First-principles data

Compound	Space group	System	Method	Remark	Result	measured
ordered Hf<sub>1.5</sub>Ti<sub>0.5</sub>Pb	Fmm2	-	rev-vdW-DF2	-	density of states within about 0.2 eV of the Fermi energy 0.495 states/eV per atom	-
infinite-layer CuSrO<sub>2</sub>	P4/mmm	-	LDA (VWN)	-	density of states within about 0.2 eV of the Fermi energy 0.180 states/eV per atom; Fermi-surface average of v<sub>F</sub> 6.725 10⁵ m/s	-
WTa<sub>2</sub>SiC<sub>4</sub>	P3m1	under biaxial strain of +1.6% in the (0001) plane	DFT (PBEsol)	-	density of states within about 0.2 eV of the Fermi energy 0.510 states/eV per atom; E(ε) − E(0) 6.234 meV per atom; mean biaxial stress (tension positive) 4.574 GPa	-
Cu4Zn3Al	I4/mmm	-	DFT (PBEsol)	-	density of states within about 0.2 eV of the Fermi energy 0.212 states/eV per atom; isotropic shear modulus μ (Hill approximation) 40.37 GPa; Young's modulus (Voigt–Reuss–Hill average) 110.3 GPa; C<sub>11</sub> 245.4 GPa; C<sub>12</sub> 32.00 GPa; C<sub>13</sub> 133.9 GPa	-
NbZrN<sub>2</sub>	Pmma	lattice parameters set to TaNbN<sub>2</sub> values	MS-B86bl	-	density of states within about 0.2 eV of the Fermi energy 0.361 states/eV per atom	-
L21 AlFeCo<sub>2</sub>	-	under biaxial strain of -2% in the (001) plane	PBEsol+SOC	-	density of states within about 0.2 eV of the Fermi energy 0.338 states/eV per atom; highest spin moment of any atom 2.680 Bohr magnetons; max. abs. orbital moment on a single atom 0.051 Bohr magnetons	CoFe0.5Al0.5 (Pm-3m): ordered moment 2.68 μB (film, 10 nm, for Fe, 300 K, XMCD sum rules)
GaNbHfC	P-3m1	-	DFT (PBEsol)	-	density of states within about 0.2 eV of the Fermi energy 0.289 states/eV per atom; isotropic shear modulus μ (Hill approximation) 116.5 GPa; Young's modulus (Voigt–Reuss–Hill average) 284.1 GPa; C<sub>11</sub> 330.1 GPa; C<sub>12</sub> 88.04 GPa; C<sub>13</sub> 101.1 GPa	-
Ta2W3Mn	R-3m	on the lattice of Ta2V3Mn	WC	-	density of states within about 0.2 eV of the Fermi energy 1.212 states/eV per atom	-
ZrScBa<sub>2</sub>O<sub>6</sub>	Fm-3m	-	TM	-	density of states within about 0.2 eV of the Fermi energy 0.702 states/eV per atom	-
Al<sub>3</sub>GaN<sub>3</sub>As	Amm2	lattice parameters set to GaAl<sub>3</sub>N<sub>3</sub>P values	OFR2	-	density of states within about 0.2 eV of the Fermi energy 0.076 states/eV per atom	-
Mn	R-3m	at p = 5 GPa	rev-vdW-DF2	-	density of states within about 0.2 eV of the Fermi energy 1.412 states/eV per atom; Fermi-surface average of v<sub>F</sub> 2.958 10⁵ m/s	-
TiSnS3Te	P3m1	-	SCAN+rVV10	-	density of states within about 0.2 eV of the Fermi energy 0.575 states/eV per atom	-
AlZn<sub>3</sub>	I4/mmm	-	WC	-	density of states within about 0.2 eV of the Fermi energy 0.307 states/eV per atom; Fermi-surface average of v<sub>F</sub> 14.18 10⁵ m/s	-
ordered YTe<sub>0.5</sub>S<sub>0.5</sub>	P6<sub>3</sub>/mmc	-	r2SCAN meta-GGA	-	density of states within about 0.2 eV of the Fermi energy 0.273 states/eV per atom	-
ZnNiLa<sub>2</sub>Si<sub>2</sub>	Pmm2	-	DFT (PBEsol)	doubtful: it relaxed to a cell whose proportions differ from the given one's by over 8%	density of states within about 0.2 eV of the Fermi energy 0.770 states/eV per atom; isotropic shear modulus μ (Hill approximation) 41.03 GPa; Young's modulus (Voigt–Reuss–Hill average) 106.6 GPa; direction-averaged Drude plasma frequency 2.832 eV; directionally averaged resistivity–mean free path product 18.94 10⁻¹⁶ Ω m²; Poisson's ratio (Voigt–Reuss–Hill average) 0.298	-
Ti<sub>2</sub>Hf<sub>2</sub>P	P-3m1	-	DFT (PBEsol)	doubtful: the average over energy may be far from the value at the Fermi level itself, and can even change the other way	density of states within about 0.2 eV of the Fermi energy 1.009 states/eV per atom	-
W<sub>2</sub>TiTa	Fm-3m	-	mBEEF	-	density of states within about 0.2 eV of the Fermi energy 1.103 states/eV per atom; Fermi-surface average of v<sub>F</sub> 5.542 10⁵ m/s	-
Zn<sub>3</sub>Te<sub>2</sub>Se	Immm	-	DFT-LDA	-	density of states within about 0.2 eV of the Fermi energy 0.396 states/eV per atom	-
Bi<sub>2</sub>AgLa	P4/nmm	-	r2SCAN+SOC	-	density of states within about 0.2 eV of the Fermi energy 0.269 states/eV per atom	-
GaCuGe	F-43m	-	DFT-LDA	-	density of states within about 0.2 eV of the Fermi energy 0.317 states/eV per atom; Fermi-surface average of v<sub>F</sub> 11.22 10⁵ m/s; isotropic shear modulus μ (Hill approximation) 28.20 GPa; Young's modulus (Voigt–Reuss–Hill average) 77.63 GPa; C<sub>11</sub> 134.0 GPa; C<sub>12</sub> 90.28 GPa	-
ZrHfCN	Pmma	-	SCAN	-	density of states within about 0.2 eV of the Fermi energy 0.388 states/eV per atom	-
GaIn<sub>2</sub>La<sub>3</sub>	P-3m1	-	r2SCAN+SOC	-	density of states within about 0.2 eV of the Fermi energy 0.458 states/eV per atom	-
ScCu4ZnAl2	P4/mmm	-	HSE06 hybrid DFT	-	density of states within about 0.2 eV of the Fermi energy 0.273 states/eV per atom	-
HfTiSe2Te2	P2/m	-1% uniaxial strain along [010]	r2SCAN-L	-	density of states within about 0.2 eV of the Fermi energy 0.252 states/eV per atom	-